Simulation summary

According to r2SCAN, Li$_3$AgC$_4$ [C2/m] has a magnetic moment per atom of 0.0 μB per atom.

According to r²SCAN+rVV10, SrPb$_4$Te$_5$ [I4/mmm] has a magnetic moment per atom of 0.0 μB per atom.

At the r2SCAN level, Na3GaSiO5 [Pna21] shows a mass per unit volume of 3.17 g/cm³, a decomposition energy ΔE$_d$ (compound minus competing phases) of 3 meV atom⁻¹ and a cohesive energy E$_c$ of 4.85 eV atom⁻¹.

At the PBE level, V5Si3 [I4/mcm] shows a V/N of 13 Å³/atom. When it is measured, the volume is 13.21 Å³/atom (diffraction).

According to r²SCAN+U, Li$_2$Mn$_9$O$_{16}$ [P$\bar{4}$] has an enthalpy of formation of -2.0 eV atom⁻¹.

At the PBE0 level, Cd(OH)Cl·4H$_2$O [P1] shows an electronic band gap at the PBE0 level of 5.68 eV.

According to r²SCAN+rVV10, KBiPd$_2$O$_4$ [P4/mmm] has a G-modulus of 54 GPa and an E of 137 GPa.

According to r²SCAN+U, Li$_4$CrF$_7$ [F$\bar{4}$3m] has an enthalpy of formation of -3.1 eV atom⁻¹.

At the PBE level, CaGd2BeO5 [I4/mcm] shows an enthalpy of formation of -3.1 eV atom⁻¹.

According to DD-r²SCANH with spin-orbit coupling, Pb$_7$Th$_3$Si$_6$O$_{25}$ [P1] has a DD-r²SCANH E$_g$(min. direct) − E$_g$(fundamental) of 0.24 eV.

According to r²SCAN+rVV10, SrSe11O23 [Pm] has an enthalpy of formation of -0.9 eV atom⁻¹.

At the PBE level, Na$_2$PtH$_6$ [Fm$\bar{3}$m] shows a magnetic moment per atom of 0.0 μB per atom.

According to r2SCAN, LuZrF$_6$ [Fm$\bar{3}$m] has a mass per unit volume of 4.09 g/cm³, a decomposition energy ΔE$_d$ (compound minus competing phases) of 159 meV atom⁻¹ and a cohesive energy E$_c$ of 5.85 eV atom⁻¹.

At the HSE06 level, Zr2Ir2BiSb [P3m1] shows a calculated band gap E$_g$ of 1.5 eV.

According to r²SCAN+U, LiMn$_2$AsO$_6$ [R3] has a mass per unit volume of 4.76 g/cm³ and a decomposition energy ΔE$_d$ (compound minus competing phases) of 19 meV atom⁻¹.

At the r2SCAN level, ThMn$_2$GeC [Cmcm] shows an enthalpy of formation of -0.5 eV atom⁻¹.

At the HSE06 level, LiAsO$_3$ [C2/c] shows a calculated minimum vertical gap between the valence and conduction bands of 5.46 eV.

According to r²SCAN+U, Li$_2$V(PO$_4$)F$_2$ [Pc] (element: Li) has an average binding energy of the Li atoms of 4.22 eV atom⁻¹, an average open-circuit voltage (OCV) for full lithium removal of 4.22 V, a Li-induced volumetric strain with respect to the empty framework of 4.2 %, a ΔE vs. competing phases (all Li extracted) of 86 meV atom⁻¹ and a gravimetric energy density as a cathode for Li-ion batteries of 1144 Wh/kg.

At the r²SCAN+rVV10 level, CuCoSe$_2$Br$_4$ [Cc] shows a mass per unit volume of 5.03 g/cm³, a decomposition energy ΔE$_d$ (compound minus competing phases) of 63 meV atom⁻¹ and a cohesive energy E$_c$ of 2.89 eV atom⁻¹.

According to r²SCAN+U, NeCoF$_3$ [P4/mbm] has a V/N of 11 Å³/atom.

According to G₀W₀@HSE06, PbV$_2$O$_6$ [Pnma] has a minimum direct G0W0 band gap (HSE06 starting point) of 4.14 eV and a smallest vertical gap relative to the band gap E$_g$, both from HSE06-based G₀W₀ of 0.19 eV. As measured, it has a band gap of 2.6 eV.

At the r2SCAN level, Mn$_3$CSb [R$\bar{3}$m] shows a mass per unit volume of 7.15 g/cm³, a cohesive energy E$_c$ of 4.06 eV atom⁻¹ and a density of states at the Fermi level of 0.495 per eV per atom.

According to r2SCAN, Mn9Pd10Pb [P4/m] has a magnetic moment per atom of 0.2 μB per atom.

According to r2SCAN, Sr$_4$MnBi$_3$O [P4/nmm] has a magnetic moment per atom of 0.0 μB per atom.